DFT results

At the DFT-PBE level, MnFeCoPd (space group Amm2) (+1.5% biaxial strain in the (001) plane) shows a length of lattice vector a of 4.242 Å, a cell parameter along the b axis of 6.081 Å, a c lattice constant of 8.374 Å, a density of 8.491 g cm⁻³, a mean distance to the closest neighbouring atom of 2.534 Å and a shortest bond length from Mn to its first coordination sphere of 2.551 Å.
According to DFT-r2SCAN, VRe2Sn (space group Ama2) (remark: doubtful: it includes the strain energy of another functional's geometry) has a heat of formation of 0.23 eV per atom.
According to PET-OMat-S (machine-learned potential), Al2PAs (space group R3m, no. 160) ((0001) plane strained biaxially by -1.5%) has an atomic volume of 21.7 A^3/atom.
According to DFT-PBE, Mg2Cd2HgSe5 (space group P3m1, no. 156) ((11-20) plane strained biaxially by -1.5%) has a length of lattice vector a of 4.319 Å, a c lattice constant of 34.71 Å, a density of 5.069 g cm⁻³, a mean distance to the closest neighbouring atom of 2.627 Å, a shortest bond length from Se to its first coordination sphere of 2.578 Å and a first-shell Se bond distance (max.) of 2.701 Å.
According to DFT-PBE, HfTiB2 (space group Pmn21, no. 31) has a N(E) within ~0.2 eV of E_F of 0.504 states/eV per atom.
According to vdW-DF-cx, zinc-blende SiC (uniaxial [001] strain of -1.5%) has an atomic volume of 10.5 A^3/atom. In experiments on unstrained SiC (F-43m), the volume is 10.35 Å³/atom (diffraction).
At the DFT-r2SCAN level, TiSi2O6 (space group C2) (remark: doubtful) shows an electron effective mass of 6.56 m0.
According to PET-OMat-S (machine-learned potential), TaAgAl2 (space group I4/mmm, no. 139) has an atomic volume of 16.8 A^3/atom.
At the DFT-PBE level, berlinite AlPO4 (space group P3221) (at 15 GPa) shows a hole effective mass (harmonic mean over directions) of 3.476 m0.
At the DFT-PBEsol level, Sr2TiSnO6 (space group P4/mmm, no. 123) ([001], [100] shear strain component = +1.12%) shows a strain energy E_s of 0.467 meV/atom and a stress in shear of 1.074 GPa.
According to SevenNet-0+D3(BJ) (machine-learned potential), Ba2ZrTiO6 (space group Pmm2) (-2% biaxial strain in the (001) plane) has an atomic volume of 13.9 A^3/atom.
According to DFT-PBEsol, TlInSeTe (space group Ima2, no. 46) ((010) plane strained biaxially by +2%) has an atomic volume of 29.9 A^3/atom.
At the DFT-PBEsol level, InPO4 (space group I41/amd, no. 141) shows a density of 5.244 g cm⁻³, a mean distance to the closest neighbouring atom of 1.662 Å, a length of lattice vector a of 6.708 Å, a c lattice constant of 5.905 Å and a ⟨d⟩ from the In site to its 8 NNs of 2.255 Å. Experiment gives InPO4 (orthorhombic, Cmcm) a density of 4.91 g/cm³ (calculated from lattice parameters).
At the DFT-PBE level, TaO2F (space group P4/mmm, no. 123) (uniaxial [110] strain of -0.75%) shows a calculated E_g^dir of 2.214 eV. In the lab, unstrained TaO2F (perovskite-type with empty A site, Pm-3m) shows a band gap of 4.1 eV (powder, diffuse reflectance).
According to DFT-r2SCAN, half-Heusler ZrCoBi (uniaxial [001] strain of -1.5%) has an atomic volume of 19.5 A^3/atom.
According to DFT-r2SCAN, Cr6BSnSi (space group P-6) has a N(E) within ~0.2 eV of E_F of 0.792 states/eV per atom.
At the DFT-r2SCAN level, 2H-GaAgO2 (space group P63/mmc) shows a calculated E_gap of 1.13 eV. When GaAgO2 (R-3m) is measured, the optical gap is 2.4 eV (powder, optical onset).
At the DFT-r2SCAN level, Sr2NiTeO6 (space group I4/m) (-1% uniaxial strain along [001]) (remark: not the ground state) shows an atomic volume of 12.3 A^3/atom. In the lab, unstrained Sr2NiTeO6 (C2/m) shows a volume of 12.34 Å³/atom (diffraction).
At the MS2 level, zinc-blende BN (under 1.5 GPa pressure) shows a hole effective mass (harmonic mean over directions) of 0.522 m0.
According to DFT-r2SCAN, Co (space group Im-3m) has an atomic volume of 11.1 A^3/atom. When Co (Fm-3m) is measured, the volume is 11.13 Å³/atom (291 K, diffraction).
According to HSE06@PBE, Na2CO3 (space group C2/m, no. 12) ((100) plane strained biaxially by +1.2%) has a calculated E_g^dir of 5.634 eV.
According to Tersoff (force field), C2Si (space group P3m1, no. 156) ((0001) plane strained biaxially by -2.4%) has a softest optical mode frequency at q = 0 (negative if unstable) of 272.2 cm⁻¹.
At the WC level, CdHgS2 (space group R3m, no. 160) (+1% strain along [11-20], no Poisson relaxation) shows a strain energy E_s of 0.800 meV/atom and a uniaxial stress (+ tensile, − compressive) of 1.054 GPa.
According to DFT-r2SCAN, Sb2SSeI2 (space group P21/m, no. 11) (uniaxial [001] strain of -2.4%) has an electron effective mass of 0.35 m0.
According to DFT-PBE, Na2NiO2 (space group Immm, no. 71) has a density of 3.581 g cm⁻³, a mean distance to the closest neighbouring atom of 2.079 Å, a length of lattice vector a of 2.875 Å, a cell parameter along the b axis of 4.611 Å, a c lattice constant of 9.561 Å and a shortest interatomic distance involving Ni of 1.904 Å.
At the DFT-PBEsol level, Mg2ZrSiO6 (space group Pmm2, no. 25) shows a density of 3.691 g cm⁻³, a mean distance to the closest neighbouring atom of 1.849 Å, a length of lattice vector a of 3.662 Å, a cell parameter along the b axis of 7.052 Å, a c lattice constant of 4.599 Å and a ⟨d⟩ from the Si site to its 5 NNs of 1.762 Å.
According to optB88-vdW, Ta3VO10 (space group Pm) (remark: doubtful) has an electron effective mass of 2.46 m0.
According to DFT-r2SCAN, HfSi4C5 (space group I-4, no. 82) has a calculated E_gap of 2.12 eV.
At the PET-OMAD-S (machine-learned potential) level, TiVGe4 (space group F222, no. 22) shows an atomic volume of 14.9 A^3/atom.
At the DFT-PBEsol level, W2MoSi6 (space group C222, no. 21) ((001) plane strained biaxially by +1%) (remark: without LO-TO splitting) shows a highest phonon wavenumber at q = 0 (without LO–TO splitting) of 422 cm⁻¹.
At the DFT-PBE level, Fe5NiO8 (space group R-3m) (-0.5% biaxial strain in the (0001) plane) (remark: not the ground state; doubtful) shows a magnetization M of 1.10 Bohr magnetons per atom.
At the DFT-r2SCAN level, cubic perovskite CsMgF3 shows an atomic volume of 14.8 A^3/atom.